{"compound": "CaZnSn", "space_group": "F-43m", "method": "WC", "E_f [eV atom⁻¹]": -0.50}
{"compound": "Ru3CuAl4", "space_group": "P4/mmm", "method": "PET-OMAD-S (machine-learned potential)", "E_f [eV atom⁻¹]": -0.60}
{"compound": "ZrTi2S2Se4", "space_group": "C2/m", "method": "BEEF-vdW", "remark": "doubtful: it includes the strain energy of another functional's geometry", "E_f [eV atom⁻¹]": -1.24}
{"compound": "Y4Ge2Br3Cl", "space_group": "Cm", "method": "r2SCAN meta-GGA", "remark": "doubtful: it includes the strain energy of another functional's geometry", "E_f [eV atom⁻¹]": -1.82}
{"compound": "Sc2NiZn3", "space_group": "R-3m", "method": "r2SCAN meta-GGA", "E_f [eV atom⁻¹]": -0.42}
{"compound": "tetragonal BaTiO3", "space_group": "P4mm", "method": "WC", "E_f [eV atom⁻¹]": -3.46, "expt.": "formation enthalpy = -1659.8 kJ/mol (298 K)"}
{"compound": "Ti3Ni3GeSi2", "space_group": "P-62m", "method": "DFT (PBEsol)", "E_f [eV atom⁻¹]": -0.82}
{"compound": "ordered Mg0.5Zn0.5Ti", "space_group": "P4mm", "method": "DFT (PBEsol)", "E_f [eV atom⁻¹]": -0.06}
{"compound": "NaCa2AlS4", "space_group": "I-42m", "method": "HSE06 hybrid DFT", "remark": "doubtful: it relaxed to a cell whose proportions differ from the given one's by over 8%", "E_f [eV atom⁻¹]": -1.70}
{"compound": "Li4CuNF2", "space_group": "Immm", "method": "HSE06 hybrid DFT", "E_f [eV atom⁻¹]": -1.52}
{"compound": "Sn3ZrS7Te", "space_group": "P3m1", "method": "PET-OMat-S (machine-learned potential)", "remark": "doubtful: it includes the strain energy of another functional's geometry", "E_f [eV atom⁻¹]": -0.58}
{"compound": "yttrium tantalate", "space_group": "Cmc2_1", "method": "MACE-MPA-0+D3(BJ) (machine-learned potential)", "E_f [eV atom⁻¹]": -3.40, "expt.": "YTaO4 (M' monoclinic, P2/c): formation enthalpy = -2067 kJ/mol (powder, 298 K, oxide melt solution calorimetry with literature oxide enthalpies)"}
{"compound": "Cu2Al3", "space_group": "I4/mmm", "method": "r2SCAN meta-GGA", "E_f [eV atom⁻¹]": -0.13}
{"compound": "VRh2Ni", "space_group": "P4/mmm", "method": "HSE06 hybrid DFT", "E_f [eV atom⁻¹]": -0.35}
{"compound": "CdZn3SeTe3", "space_group": "Amm2", "method": "PBEsol+D3(BJ)", "E_f [eV atom⁻¹]": -0.36}
{"compound": "Pb3SnS4", "space_group": "Amm2", "method": "r2SCAN meta-GGA", "E_f [eV atom⁻¹]": -0.63}
{"compound": "FeSnF6", "space_group": "R-3", "method": "r2SCAN meta-GGA", "E_f [eV atom⁻¹]": -2.57}
{"compound": "BaMg3Se4", "space_group": "P6_3/mmc", "method": "optB88-vdW", "E_f [eV atom⁻¹]": -1.42}
{"compound": "Mg2Al2Se5", "space_group": "P-3m1", "method": "PET-MAD-S 1.6+D3(BJ) (machine-learned potential)", "E_f [eV atom⁻¹]": -1.22}
{"compound": "Mg2NBr", "space_group": "R3m", "method": "DFT (PBEsol)", "E_f [eV atom⁻¹]": -1.05}
{"compound": "ScIn6GaN8", "space_group": "P3m1", "method": "r²SCAN+SOC", "remark": "doubtful: it includes the strain energy of another functional's geometry", "E_f [eV atom⁻¹]": -0.36}
{"compound": "CdGa4Bi4Te", "space_group": "R3m", "method": "r²SCAN+D3(BJ)-ATM", "E_f [eV atom⁻¹]": -0.09}
{"compound": "Ga2SeTe2", "space_group": "R-3m", "method": "optB88-vdW", "E_f [eV atom⁻¹]": -0.27}
{"compound": "AlGaTe5", "space_group": "I-4", "method": "DFT (PBEsol)", "E_f [eV atom⁻¹]": -0.25}